{"formula": "half-Heusler HfPdSn", "case": "under biaxial strain of +2.4% in the (111) plane, other dimensions fixed", "xc": "HSE", "theoretical Eg^dir [eV]": 1.637}
{"formula": "Rb₂ZnSnTe₄", "sg": "I-42m, no. 121", "xc": "HSE", "theoretical Eg^dir [eV]": 1.909}
{"formula": "Mg2PbSnSe4", "sg": "P2/m", "xc": "HSE", "theoretical Eg^dir [eV]": 0.997, "hole eff. mass (directional harmonic avg.) [mₑ]": 0.263}
{"formula": "tetragonal YNbO₄", "case": "(001) plane strained biaxially by +2.4%", "xc": "AM05", "theoretical Eg^dir [eV]": 3.810, "lab value": "unstrained YNbO4 (C2/c): band gap = 4.1 eV (powder, absorption edge and luminescence excitation)"}
{"formula": "In4GaPAs4", "sg": "R3m", "case": "+3% biaxial strain in the (0001) plane", "xc": "HSE", "theoretical Eg^dir [eV]": 0.360}
{"formula": "ZnTiF₆", "sg": "Fm-3m, no. 225", "case": "(001) plane strained biaxially by -3%", "xc": "LDA", "theoretical Eg^dir [eV]": 3.967}
{"formula": "In₃Al₂P₂As₃", "sg": "R3m, no. 160", "case": "in the unit cell of In₃Ga₂P₂As₃", "xc": "MN15-L", "theoretical Eg^dir [eV]": 1.351}
{"formula": "ScTaO₄", "sg": "C2/c, no. 15", "case": "(001) plane strained biaxially by -1.2%", "xc": "HSE", "theoretical Eg^dir [eV]": 5.587, "strain energy Es [meV/atom]": 2.295, "average in-plane stress (tensile positive) [GPa]": -2.924}
{"formula": "Al₄PAs₂Sb", "sg": "R3m, no. 160", "case": "at 6 GPa", "xc": "HSE", "theoretical Eg^dir [eV]": 1.568}
{"formula": "YScCu2O2S2", "sg": "P4mm", "xc": "GGA-PBEsol", "theoretical Eg^dir [eV]": 1.459}
{"formula": "ordered Sn₀.₅Si₀.₅O₂", "sg": "I-4, no. 82", "case": "at 5 GPa", "xc": "DSH", "theoretical Eg^dir [eV]": 7.344}
{"formula": "LiGaSeS", "sg": "I212121", "case": "+1.5% biaxial strain in the (001) plane, other dimensions held", "xc": "HSE", "theoretical Eg^dir [eV]": 3.552, "strain energy Es [meV/atom]": 2.631, "average in-plane stress (tensile positive) [GPa]": 1.257}
{"formula": "Ga7P2As3Sb2", "sg": "R3m", "xc": "HSEsol", "theoretical Eg^dir [eV]": 0.259}
{"formula": "CaO₂", "sg": "C2/c, no. 15", "case": "(001) plane strained biaxially by -1.5%", "xc": "r²SCANh", "theoretical Eg^dir [eV]": 4.687}
{"formula": "KMg₄SbBi₂", "sg": "P4/mmm, no. 123", "case": "[001] axis strained by +2.4%, remaining dimensions unchanged", "xc": "HSE", "theoretical Eg^dir [eV]": 1.350, "strain energy Es [meV/atom]": 1.864, "uniaxial stress σ (positive in tension) [GPa]": 0.760}
{"formula": "NaAlS₂", "sg": "R3m, no. 160", "xc": "GGA-PBEsol", "theoretical Eg^dir [eV]": 2.968}
{"formula": "wurtzite MgTe", "case": "(0001) plane strained biaxially by -1.5%", "xc": "HSE12s", "theoretical Eg^dir [eV]": 3.350, "strain energy Es [meV/atom]": 3.246, "average in-plane stress (tensile positive) [GPa]": -1.089, "lab value": "unstrained MgTe (β, wurtzite, P63mc): band gap = 3.49 eV (direct)"}
{"formula": "Mg₂SnSiAs₄", "sg": "I-4, no. 82", "xc": "BEEF-vdW", "theoretical Eg^dir [eV]": 0.899}
{"formula": "Ba₃GeO₅", "sg": "P-43m, no. 215", "xc": "HSE", "theoretical Eg^dir [eV]": 3.882, "Voigt–Reuss–Hill shear modulus [GPa]": 25.50, "VRH-averaged elastic modulus E [GPa]": 68.82, "C11 [GPa]": 100.5, "C12 [GPa]": 64.19, "C44 [GPa]": 32.03}
{"formula": "InGaAl2Sb4", "sg": "P-42m", "xc": "evGW0@r²SCAN", "theoretical Eg^dir [eV]": 1.236}
{"formula": "InGa₂AlP₄", "sg": "P-4m2, no. 115", "xc": "HSE", "theoretical Eg^dir [eV]": 2.176}
{"formula": "CdI2-type SiS₂", "xc": "B3PW91", "theoretical Eg^dir [eV]": 3.281}
{"formula": "KSeO₂F", "sg": "P2₁/m, no. 11", "case": "under uniaxial strain of -0.8% in the [100] direction", "xc": "GLLB-SC", "theoretical Eg^dir [eV]": 6.042}
{"formula": "ZrTiSnS₆", "sg": "P3m1, no. 156", "xc": "LDA", "remark": "doubtful: the gap is so narrow that the bands may be crossed or inverted", "theoretical Eg^dir [eV]": 0.265}
{"formula": "Sr2Sb2O2S3", "sg": "C2/m", "xc": "RS-DDH", "theoretical Eg^dir [eV]": 1.812, "lab value": "Sr2Sb2O2S3 (P21/c): band gap = 2.44 eV (powder, diffuse reflectance)"}
{"formula": "Ga₂STe₂", "sg": "Imm2, no. 44", "xc": "HSE12", "theoretical Eg^dir [eV]": 2.730}
{"formula": "ordered Hf₀.₅Ti₀.₅O₂", "sg": "P2₁/m, no. 11", "xc": "mBJ", "theoretical Eg^dir [eV]": 3.857}
{"formula": "ordered Cd₀.₂₅Hg₀.₇₅Te", "sg": "R3m, no. 160", "xc": "HISS", "theoretical Eg^dir [eV]": 0.548}
{"formula": "Ba2ZrTiN4", "sg": "P4mm", "xc": "vdW-DF-cx", "theoretical Eg^dir [eV]": 0.764}
{"formula": "ordered Hf₀.₅Zr₀.₅O₂", "sg": "Cmmm, no. 65", "case": "under biaxial strain of +1.5% in the (100) plane, other dimensions fixed", "xc": "PBE0", "theoretical Eg^dir [eV]": 5.942}
{"formula": "SnZrCl₆", "sg": "R-3, no. 148", "xc": "HSE", "theoretical Eg^dir [eV]": 3.365}
{"formula": "Pb₆SnS₇", "sg": "R-3m, no. 166", "xc": "HISS", "theoretical Eg^dir [eV]": 0.812}